Simulation summary

Q: What does MS1 give for Eu2SO6 (space group C2/c)?
A: The density of states within about 0.4 eV of the Fermi level is 0.597 states/eV per atom, the spin polarisation near the Fermi level is 100 % and the largest spin moment on one atom is 5.994 μB.

Task: estimate the DFT (LDA) result for TiTaZnC (space group R3m) (remark: doubtful: it includes the strain energy of another functional's geometry).
Answer: energy of formation -0.48 eV per atom

Q: What does DFT-r2SCAN give for a SrCu2Se2(11-20) slab (space group P-3m1) (6.2 Å thick)?
A: The calculated smallest direct gap is 1.348 eV.

Q: What does v2-sregTM give for CaPt2GaSn (space group P4/nmm)?
A: The density of states within about 0.2 eV of the Fermi level is 0.559 states/eV per atom.

Task: estimate the MACE-MPA-0 (machine-learned potential) result for a Na2AuCoO4(010) slab (space group Amm2) (5.4 Å thick) (remark: not the ground state).
Answer: surface energy 0.40 J/m²

Task: estimate the PBEsol+SOC result for As substituting for O in Ba2SrSeO6 (space group Fm-3m) (1 in 24).
Answer: net spin moment of the cell 0.999 μB, largest spin moment on one atom 0.302 μB and largest orbital moment on one atom, in size 0.198 μB

Task: estimate the MACE-MPA-0 (machine-learned potential) result for Cs2CuAgO2 (space group Fmmm).
Answer: shear modulus (Hill average) 6.75 GPa, Young's modulus (Hill average) 18.44 GPa, highest zone-centre vibration of the computed cell 580.3 cm⁻¹, energy of mixing from CsAgO and CsCuO in the I4/mmm structure -6.012 meV/atom, Poisson's ratio (Hill average) 0.365 and longitudinal speed of sound in a polycrystal 2.564 km/s

Task: estimate the r2SCAN+D3(BJ) result for the (100) surface of CaMgSb2 (space group Pmmn) (10.9 Å film).
Answer: work function 4.09 eV

Task: estimate the HISS result for a barium metavanadate(010) slab (space group C2/m) (7.5 Å thick).
Answer: ionization potential 8.53 eV

Q: What does vdW-DF-C09 give for a neutral S vacancy in Zr4InC2S (space group P-6m2) (32-atom cell, from the pure elements) (remark: doubtful: it includes the strain energy of another functional's geometry)?
A: The defect formation energy is 5.18 eV.

Q: What does DFT-r2SCAN give for a neutral Mg vacancy in MgZr2Al (space group I4/mmm) (32-atom cell)?
A: The density of states within about 0.4 eV of the Fermi level is 0.841 states/eV per atom.

Task: estimate the r2SCAN+SOC result for the (11-20) surface of IrCu3 (space group R-3m) (6.5 Å film).
Answer: work function 4.56 eV

Q: What does r2SCAN+D3(BJ) give for neutral Ga(In) (site 1 of 4) in In4Ga4Se5Te3 (space group Pm) (vs. pure elements, 32 atoms/cell)?
A: The defect formation energy is 0.03 eV.

Task: estimate the HSEsol result for the (11-20) surface of CuPt-ordered Ga2PAs (space group R3m) (7.8 Å film).
Answer: calculated band gap 1.74 eV
In the lab, bulk Ga2PAs (alloy, F-43m) shows a band gap of 2.0 eV (300 K).

Q: What does WC give for a RbAlPH(11-20) slab (space group P63mc) (5.9 Å thick)?
A: The electron affinity is 2.11 eV.

Task: estimate the DFT-PBEsol result for the (110) surface of Hf3TaRh2 (space group P4/mmm) (9.2 Å film).
Answer: density of states within about 0.2 eV of the Fermi level 0.775 states/eV per atom

Q: What does optB88-vdW give for neutral Ir(Ru) in MgRuIrGe (space group F-43m) (vs. pure elements, 32 atoms/cell) (remark: doubtful: it includes the strain energy of another functional's geometry)?
A: The defect formation energy is -0.41 eV.

Task: estimate the optB88-vdW result for Pb(Mg) (13-fold site) in Mg2Hf2Pt3 (space group R3m) (1 in every 8 substituted).
Answer: density of states within about 0.4 eV of the Fermi level 0.451 states/eV per atom

Q: What does rMGGAC give for a Li2CaBr4(110) slab (space group C2/m) (8.1 Å thick)?
A: The ionization potential is 7.50 eV.

Q: What does HSE06@PBE give for a two-dimensional (2D) nanosheet of tungstenite (tungsten disulfide) (space group P63/mmc) (3 ML)?
A: The calculated band gap is 1.74 eV.
Measurements on WS2 (monolayer, P63/mmc) find an optical gap of 2.01 eV (monolayer, 295 K, photoluminescence).

Q: What does r2SCAN+SOC give for neutral H(i) in tin sesquiselenide (space group Cc) (30-atom supercell, Se-rich conditions) (remark: doubtful: it includes the strain energy of another functional's geometry)?
A: The defect formation energy is 0.89 eV.

Q: What does DFT-HSE06 give for Co2NbGe2 (space group I4/mmm)?
A: The volume is 13.5 Å³ per atom.

Q: What does r2SCAN+SOC give for Cd(Al) in Ba3AlO5 (space group I4/mcm) (1 in every 8 substituted)?
A: The density of states within about 0.4 eV of the Fermi level is 0.829 states/eV per atom.

Task: estimate the r2SCAN-L result for a BaH4O2Br2(001) slab (space group C2/c) (11.4 Å thick).
Answer: ionization potential 6.44 eV

Q: What does SOGGA11 give for Ca(Sr) in SrNi2Si2N (space group I4/mmm) (1 in every 5 substituted)?
A: The density of states within about 0.4 eV of the Fermi level is 0.359 states/eV per atom.

Q: What does r2SCAN+SOC give for neutral V(Pb) in La5Pb3Se (space group P63/mcm) (vs. pure elements, 36 atoms/cell) (remark: doubtful: it includes the strain energy of another functional's geometry)?
A: The defect formation energy is 3.35 eV.

Q: What does DFT-PBEsol give for a Na2LiCoH6(11-20) slab (space group P-3m1) (7.5 Å thick)?
A: The surface energy is 0.43 J/m².

Q: What does DFT-PBEsol give for a neutral Rh vacancy in Ta3V3Rh2 (space group R32) (32-atom cell)?
A: The density of states within about 0.4 eV of the Fermi level is 0.994 states/eV per atom.

Q: What does vdW-DF3-opt2 give for an Al2Si2O7(010) slab (space group C2/m) (12.2 Å thick) (remark: doubtful: it includes the strain energy of another functional's geometry)?
A: The surface energy is 1.45 J/m².

Task: estimate the DFT (LDA) result for CoSeBr (space group C2/m) (remark: doubtful: it includes the strain energy of another functional's geometry).
Answer: energy of formation -0.50 eV per atom

Task: estimate the MGGAC result for a LaZr2Ga2(100) slab (space group I4/mmm) (8.5 Å thick).
Answer: density of states within about 0.2 eV of the Fermi level 1.311 states/eV per atom

Task: estimate the HISS result for a two-dimensional (2D) nanosheet of Hf2TiSe4Te2 (space group C2/m) (1 layer thick) (remark: doubtful).
Answer: electron affinity 4.96 eV